Simulation summary

PdMn [P4/mmm] | GGA-PBEsol | volume: 14 Å³ per atom; vs expt.: volume 14.84 Å³/atom (diffraction)
PtLaSbO₆ [P312, no. 149] | GGA-PBEsol | volume: 14 Å³ per atom